Computed values

| compound | symmetry | system | method | remark | result | observed |
|---|---|---|---|---|---|---|
| hcp Y | P63/mmc | at 6 GPa | MEAM (force field) | - | volume per atom 29.8 Å³ per atom | Y (P63/mmc) at ambient pressure: volume 33.18 Å³/atom (diffraction) |
| tetragonal CoNi2Si6 | I4/mmm, tetragonal | -1% biaxial strain in the (110) plane | PBE | - | ε_zz (z normal to the (110) plane) 1.129 % | - |
| monoclinic SnCSi | Cm, monoclinic | - | PBEsol | - | average DOS within approximately ±0.2 eV of the Fermi level 0.178 states/eV per atom | - |
| Ge2ZnO3 | P4mm | - | rev-vdW-DF2 | - | hole eff. mass (directional harmonic avg.) 0.965 m0 | - |
| rhombohedral Ca3BN2Br3 | R32, rhombohedral | +3% biaxial strain in the (0001) plane, other dimensions held | r²SCAN | - | electron effective mass m* 0.40 m0 | - |
| cubic ordered AlSb0.25As0.75 | P-43m, cubic | - | MACE-MPA-0 (machine-learned potential) | - | lowest zone-center optical phonon frequency (negative if imaginary) 86.99 1/cm | - |
| PbSc2Te4 | R-3m | - | rVV10 | - | computed minimum direct band gap 0.958 eV | - |
| PbCaRu2O6 | I-42m | - | optB88-vdW | - | average DOS within approximately ±0.2 eV of the Fermi level 0.641 states/eV per atom; spin polarization near E_F -37.53 %; maximum spin magnetic moment on a single atom 1.047 μB | - |
| orthorhombic Cs2Pb2Br3I3 | Pmmm, orthorhombic | at 0.5 GPa | r²SCAN | - | electron effective mass m* 0.18 m0 | - |
| rhombohedral ordered Ge0.75Si0.25 | R3m, rhombohedral | - | GFN1-xTB (tight binding) | - | volume per atom 23.7 Å³ per atom | - |
| YAl4N5 | R-3m | - | PBE | - | electron effective mass m* 0.49 m0 | - |
| beta-mercuric sulfide | - | - | PBEsol | - | aggregate compressional wave velocity V_P 3.293 km s⁻¹; transverse elastic wave velocity in the polycrystal 1.443 km s⁻¹; Debye temperature from elastic wave velocities 164.9 K | HgS (cinnabar, P3121): longitudinal speed of sound 2.4 km/s, transverse speed of sound 1.27 km/s; HgS (phase not stated): Debye temperature 152 K (calorimetric, extrapolated to 0 K) |
| tetragonal niobium dioxide | P42/mnm, tetragonal | on the lattice of VO2 | PBE | - | average DOS within approximately ±0.2 eV of the Fermi level 0.505 states/eV per atom | - |
| cubic CsTl2FeF6 | Fm-3m, cubic | - | PBE+U | - | maximum spin magnetic moment on a single atom 4.420 μB | - |
| C54 titanium disilicide | - | at 6 GPa | r²SCAN | - | average DOS within approximately ±0.2 eV of the Fermi level 0.331 states/eV per atom; temperature of fusion (T_fus) 1990 K | TiSi2 (C54 orthorhombic, Fddd) at ambient pressure: melting point 1540 °C |
| trigonal Sn2Si4C3Ge3 | P3m1, trigonal | - | rev-vdW-DF2 | - | ΔH_f 0.15 eV atom⁻¹ | - |
| LaNi3 | R-3m | -1% uniaxial strain along [1-100] | PBEsol | doubtful | average DOS within approximately ±0.4 eV of the Fermi level 0.817 states/eV per atom | - |
| chalcopyrite copper gallium selenide | - | +3% uniaxial strain along [110], other dimensions held | PBEsol | - | average distance from each atom to its closest neighbor 2.414 Å; smallest first-neighbour distance of selenium 2.402 Å; longest center-to-vertex distance in the Se coordination polyhedron 2.465 Å | - |
| antiperovskite Co3ZnN | - | spins ferromagnetic | PBE | - | net magnetization 0.59 μB per atom | - |
| MgIr2O4 | Fd-3m | +1% biaxial strain in the (001) plane | PBEsol | - | computed minimum direct band gap 1.008 eV | - |
| Ruddlesden-Popper Sr2TiO4 | I4/mmm | +2% biaxial strain in the (110) plane, other dimensions held | PW91 | doubtful | hole eff. mass (directional harmonic avg.) 1.545 m0 | - |
| Ga2Al3N4As | Imm2 | - | r²SCAN | - | average DOS within approximately ±0.2 eV of the Fermi level 0.097 states/eV per atom | - |
| hexagonal diamond silicon | P63/mmc, hexagonal | +1% biaxial strain in the (10-10) plane | PBEsol | - | energy relative to the unstrained structure 2.609 meV atom⁻¹; half-trace of the in-plane stress tensor (compression negative) 2.068 GPa | - |
| hexagonal ScWC2 | P63/mmc, hexagonal | - | PET-OMat-S (machine-learned potential) | - | lowest zone-center optical phonon frequency (negative if imaginary) 92.08 1/cm | - |